rhombohedral GaAlO₃ (space group R3c), (112̄0) surface plane, 4.9 Å slab; PBE; ionisation energy: 6.82 eV
rock-salt SnTe (space group Fm3̄m), (001) surface plane, 9.4 Å slab; PBEsol; ionisation energy: 4.18 eV
orthorhombic ordered GaAs₀.₂Sb₀.₈ (space group Imm2), (100) surface plane, 4.3 Å slab; PBE; ionisation energy: 4.93 eV
rhombohedral Bi₂Te₂S (space group R3m), free-standing 2D crystal, 2 ML; PBE+D3(BJ) (remark: doubtful); ionisation energy: 4.65 eV
rhombohedral Sb₂Se₃, free-standing 2D crystal, 2 ML; r2SCAN+rVV10; ionisation energy: 5.27 eV [observed: Sb2Se3 (orthorhombic, Pbnm setting, Pnma): ionisation energy = 5.13 eV ((100) face, XPS valence band edge and secondary electron cut-off)]
ZrO2 (space group P42/nmc), (100) surface, 5.4 Å film; HSE06@PBE; ionisation energy: 6.14 eV
trigonal LiCaGaAs₂ (space group P3m1), (112̄0) surface plane, 6.2 Å slab; LDA; ionisation energy: 4.56 eV
hexagonal AlInO₃ (space group P6₃/mmc), (101̄0) surface plane, 8.5 Å slab; optB88-vdW; ionisation energy: 6.06 eV
cubic MgO (space group Fm3̄m), (110) surface plane, 4.5 Å slab; PBEsol; ionisation energy: 4.48 eV [observed: MgO (Fm-3m): ionisation energy = 6.7 eV (MIES)]
rhombohedral ordered In₀.₅Ga₀.₅S (space group R3m), free-standing 2D crystal, layer count 1; r2SCAN+D3(BJ) (remark: doubtful); ionisation energy: 6.80 eV
B1 MgS, (110) surface plane, 11.0 Å slab; HSE06@PBE; ionisation energy: 5.80 eV
2H-WTe₂, free-standing 2D crystal, 4 ML; HSE06@PBE; ionisation energy: 4.73 eV
hexagonal InS (space group P6₃/mmc), free-standing 2D crystal, 2 ML; HSE06; ionisation energy: 6.61 eV
tetragonal ordered Sn₀.₅Ge₀.₅O₂ (space group P4̄2₁m), (100) surface plane, 4.6 Å slab; PBEsol; ionisation energy: 8.17 eV
cubic CsO₄Cl, (001) surface plane, 8.1 Å slab; r2SCAN; ionisation energy: 7.47 eV
c-Na₃SbS₄, (001) surface plane, 14.2 Å slab; r2SCAN; ionisation energy: 6.49 eV
tetragonal Li₃Cl₂I (space group I4/mmm), (110) surface plane, 13.7 Å slab; PBEsol; ionisation energy: 6.17 eV
α-PbO2-type SnO2 (space group Pbcn), (001) surface, 5.3 Å film; PBE; ionisation energy: 7.33 eV [observed: SnO2 (P42/mnm): ionisation energy = 8.6 eV]
t-HfO₂, (100) surface plane, 9.0 Å slab; r2SCAN+rVV10; ionisation energy: 5.30 eV
Sn₃GeS₄Se₄, free-standing 2D crystal; PBEsol (remark: doubtful); ionisation energy: 6.19 eV
monoclinic ordered Hf₀.₅Zr₀.₅S₂ (space group P2/m), free-standing 2D crystal, 2 ML; r2SCAN; ionisation energy: 6.67 eV
chalcopyrite ZnGeAs2 (space group I-42d), (110) surface, 6.1 Å film; optB86b-vdW; ionisation energy: 5.14 eV
rhombohedral Ga₄AlP₂As₃ (space group R3m), (112̄0) surface plane, 7.8 Å slab; PBE; ionisation energy: 5.08 eV
monoclinic TiGe₂O₆ (space group C2), (001) surface plane, 17.3 Å slab; PBEsol; ionisation energy: 8.36 eV